First-principles data

monoclinic NiSbTe4 in P2/m, monoclinic by LDA => V/N 26.0 A^3/atom
orthorhombic V3B4 in Immm, orthorhombic, +0.8% equibiaxial strain in (001) by LDA => V/N 8.2 A^3/atom [observed: unstrained V3B4 (Immm): volume 8.62 Å³/atom (295 K, diffraction)]
trigonal Ta3NbC2N2 in P3m1, trigonal, [0001] axis strained uniaxially by +2% by PBE => V/N 13.7 A^3/atom
trigonal CdIn2SiO4 in P-3m1, trigonal by PBE+D3(BJ) => V/N 14.6 A^3/atom
rhombohedral MgZnHf2O6 in R3, rhombohedral by SevenNet-0 (machine-learned potential) => V/N 11.8 A^3/atom
pre-perovskite PbTiO3 by PBE+U => V/N 15.6 A^3/atom [observed: volume 14.65 Å³/atom (293 K, diffraction)]
orthorhombic GeSi2O6 in C222, orthorhombic, [001] axis strained uniaxially by -0.8% by rigid-ion Morse (force field) => V/N 14.9 A^3/atom
B2 RuSc by PET-OMAD-S (machine-learned potential) => V/N 15.8 A^3/atom [observed: volume 16.43 Å³/atom (diffraction)]